First-principles data

HSE12s gives CoIrAgCu (Pmm2, orthorhombic) (remark: doubtful: it relaxed to a cell whose proportions differ from the given one's by over 8%) a volume of 14.6 Å³ per atom. SevenNet-l3i5 (machine-learned potential) gives C3Si (Pmma, orthorhombic) (remark: doubtful: it relaxed to a cell whose proportions differ from the given one's by over 8%) a volume of 8.0 Å³ per atom. vdW-DF predicts that SrPtP6 (C2/m, monoclinic) has a volume of 23.0 Å³ per atom. PBEsol gives Cr3Ni2 (P4/mmm) (remark: doubtful) a volume of 11.3 Å³ per atom. MACE-MPA-0 (machine-learned potential) predicts that U2RhCd8 (P4/mmm) has a volume of 23.9 Å³ per atom. r2SCAN+rVV10 gives PtSSe (P6_3mc, hexagonal) a volume of 20.6 Å³ per atom. WC predicts that matlockite-type BaFBr has a volume of 24.1 Å³ per atom. In the lab, it shows a volume of 25.20 Å³/atom (diffraction). r²SCAN gives Al5CuSe6S2 (R3m) a volume of 20.0 Å³ per atom. r²SCAN gives Ba3SrTi4O10 (I4/mmm, tetragonal) a volume of 14.1 Å³ per atom. r²SCAN gives Co3CuAl2 (P3m1, trigonal) (at 1.5 GPa) (remark: doubtful) a volume of 12.0 Å³ per atom. PBEsol gives Os4O5 (Cmcm, orthorhombic) a volume of 12.0 Å³ per atom. vdW-DF-cx predicts that Mg2AuAlTe4 (I-42m, tetragonal) has a volume of 32.0 Å³ per atom. rev-vdW-DF2 predicts that VNO5 (P4/nmm) has a volume of 10.3 Å³ per atom. PET-OMat-S (machine-learned potential) predicts that Nb4Sn3 (I4/mmm, tetragonal) has a volume of 19.9 Å³ per atom. PBEsol gives Hf4NbFe5 (P4/mmm, tetragonal) (ferromagnetic) a volume of 14.6 Å³ per atom. PBEsol predicts that W (Fm-3m) has a volume of 16.0 Å³ per atom. As measured, W (Im-3m) has a volume of 15.85 Å³/atom (diffraction).